trigonal Ca2NH (P-3m1) / r²SCAN / density ρ 2.421 g/cm3 / nearest-neighbor distance averaged over all atoms 2.470 Å / cell length a 3.500 Å / c lattice constant 6.153 Å / ⟨d_NN⟩ (Ca site, 6-fold coordination) 2.548 Å
LiTaO2 (P63/mmc) / LDA / Debye temperature Θ_D from the average sound velocity 551.3 K
tetragonal Pt2YSi2 (I4/mmm) / PET-OMat-S (machine-learned potential) / frequency of the lowest Γ-point optical mode (negative values denote imaginary frequencies) 49.36 1/cm
monoclinic Zn2MgPbSe2Te2 (Cm) / PET-OMat-S (machine-learned potential) / frequency of the lowest Γ-point optical mode (negative values denote imaginary frequencies) 37.22 1/cm
rhombohedral CdCN2 (R-3m), ε_[11-20] = -1.5%, uniaxial / PET-OMat-S (machine-learned potential) / V/N 14 Å³/atom [experimental value: unstrained CdCN2 (R-3m): volume 13.10 Å³/atom (diffraction)]
Sb2Se2Te (R3m), -3% uniaxial strain along [0001], other dimensions held / r²SCAN+D3(BJ) / strain energy 3.554 meV atom⁻¹ / applied uniaxial stress (σ > 0 for tension) -1.410 GPa
orthorhombic AlIn3As2Sb2 (Pmm2), ε_[010] = +1%, uniaxial / r²SCAN / frequency of the lowest Γ-point optical mode (negative values denote imaginary frequencies) 38.21 1/cm
tetragonal Al3Co4Mo (P4/mmm) / LDA / V/N 12 Å³/atom
tetragonal NbLa2AsO8 (I-4m2), +2% (100) biaxial strain / r²SCAN / c lattice constant 6.862 Å / density ρ 4.894 g/cm3 / nearest-neighbor distance averaged over all atoms 1.888 Å / minimum distance from Nb to its nearest neighbors 1.849 Å / distance from Nb to its farthest first-shell neighbor 1.854 Å / ε_zz (z normal to the (100) plane) -1.232 %
orthorhombic Tl2ICl (Amm2), -1% (001) biaxial strain / rVV10 (remark: doubtful) / distance from Tl to its farthest first-shell neighbor 3.774 Å
CdMn2NAs (Cmcm) / r²SCAN (remark: doubtful: it relaxed to a cell whose proportions differ from the given one's by over 8%) / average DOS within approximately ±0.2 eV of the Fermi level 0.211 states/eV per atom / maximum local spin moment 3.451 μ_B
orthorhombic AuK2Sb (Cmcm) / GGA-PBEsol / Voigt–Reuss–Hill shear modulus 8.77 GPa / VRH Young's modulus 22.79 GPa / Poisson's ratio from the Hill-averaged bulk and shear moduli 0.300 / longitudinal sound velocity v_l (polycrystalline) 2.471 km s⁻¹ / transverse sound velocity v_t of the polycrystalline aggregate 1.321 km s⁻¹
rhombohedral MnVF6 (R-3) / PET-OMat-S (machine-learned potential) (remark: not the ground state; without LO-TO splitting) / maximum zone-center phonon frequency (no LO-TO splitting) 575 1/cm
Sc4MgAg (P4/mmm) / r²SCAN-L / average DOS within approximately ±0.2 eV of the Fermi level 1.762 states/eV per atom
TiW (Cmm2) / GGA-PBEsol / average DOS within approximately ±0.2 eV of the Fermi level 1.333 states/eV per atom / polarization-averaged intraband plasma energy 4.956 eV / direction-averaged ρλ 7.879 10⁻¹⁶ Ω m²
BaSr2CaSe3S (Pm) / LDA (remark: doubtful: it includes the strain energy of another functional's geometry) / ΔH_mix relative to BaSr2CaSe4 (P2/m) and BaSr2CaS4 (P2/m) 10.93 meV atom⁻¹
monoclinic Cd5SrSe6 (C2/m) / GGA-PBEsol / V/N 23 Å³/atom
tetragonal RuTi2 (P4/mmm) / GGA-PBEsol / phonon-limited basal-plane resistivity at room temperature 34.09 μΩ-cm / phonon-limited resistivity along the c axis at room temperature 65.56 μΩ-cm / λ_ep 0.760 / electronic mean free path at room temperature 3.502 nm
TiSn3C4 (P3m1) / PBEsol+DMFT / largest long-lived d-shell local moment in the paramagnetic state 0.000 μ_B / max. instantaneous d moment 1.445 μ_B
cubic Ag3PS4 (P-43m), +0.5% (111) biaxial strain / SOGGA11 (remark: without LO-TO splitting) / maximum zone-center phonon frequency (no LO-TO splitting) 437 1/cm
trigonal WZrBaO6 (P312) / MS1 / computed minimum vertical band gap 3.646 eV
GaAlSeS (P3m1) / LDA / formation enthalpy -0.8 eV/atom
tetragonal Pt3Hf5 (P-4m2), ε_[001] = +2%, uniaxial / LDA / average DOS within approximately ±0.2 eV of the Fermi level 0.700 states/eV per atom / strain energy 6.882 meV atom⁻¹ / applied uniaxial stress (σ > 0 for tension) 6.033 GPa
orthorhombic Au2SbTe (Amm2) / GGA-PBEsol / compression modulus 49 GPa
TiS2 (P63mc), +2.4% biaxial strain in the (0001) plane / r²SCAN+D3(BJ) / strain energy 11.99 meV atom⁻¹ / half-trace of the in-plane stress tensor (compression negative) 3.981 GPa
SnNbGe2 (Pmc21) / GGA-PBEsol / V/N 19 Å³/atom
GaAl2N3 (P3m1), -3% uniaxial strain along [0001] / PBEsol on HSE06 bands+SOC / electron mobility (directional average, 300 K) 499.2 cm²/(V s) / longitudinal electron mobility (parallel to stress, 300 K) 443.1 cm²/(V s) / μ_n (⊥ stress, avg., 300 K) 527.3 cm²/(V s) / orientation-averaged mobility of holes at room temperature 36.26 cm²/(V s) / 300 K mobility of holes in the loading direction 43.14 cm²/(V s) / μ_p (⊥ stress, avg., 300 K) 32.82 cm²/(V s)
tetragonal zircon VBiO4 / r²SCAN / V/N 14 Å³/atom [experimental value: volume 14.63 Å³/atom (diffraction)]
LuAlTa2O8 (P2/m) / GGA-PBEsol (remark: without LO-TO splitting) / maximum zone-center phonon frequency (no LO-TO splitting) 822 1/cm
RbK2InCl4 (P2/m), -0.75% biaxial strain in the (001) plane / PET-OMat-S (machine-learned potential) / strain energy 0.289 meV atom⁻¹ / half-trace of the in-plane stress tensor (compression negative) -0.181 GPa
Mg3BN3 (P63/mmc), -3% biaxial strain in the (0001) plane / TASK / computed band gap E_g 3.3 eV
rhombohedral SnAu2Sb (R-3m) / GGA-PBEsol / V/N 23 Å³/atom